Calculated properties

PBE gives Ga10NiHo2 (No. 139) an a-axis length of 4.278 Å and a lattice parameter c of 26.63 Å.
In experiments on RbMnBr3 (CsNiCl3 type, P63/mmc), the density is 3.98 g/cm³ (298 K, pycnometry). In experiments on RbMnBr3 (P63/mmc), a = 7.462, c = 6.543 Å (diffraction). PBE gives RbMnBr3 (rubidium manganese bromide) (No. 194) (in the ferromagnetic phase) an a-axis length of 7.634 Å, a lattice parameter c of 6.554 Å, a density ρ of 3.817 g/cc and an average distance from each atom to its closest neighbor of 2.920 Å.
PBEsol predicts that VTaK2O6 (No. 123) (at 4 GPa) has an a-axis length of 3.887 Å, a lattice parameter c of 7.697 Å, a density ρ of 5.800 g/cc, an average distance from each atom to its closest neighbor of 2.062 Å and a mean V-site bond distance (CN = 6) of 1.913 Å.
PBE+D3(BJ) gives Mo2W2S7Se (No. 156) ((0001)-plane biaxial strain: -0.5%) an a-axis length of 3.150 Å, a lattice parameter c of 24.42 Å, a density ρ of 6.831 g/cc, an average distance from each atom to its closest neighbor of 2.411 Å, a shortest S nearest-neighbour distance of 2.391 Å and a longest center-to-vertex distance in the S coordination polyhedron of 2.407 Å.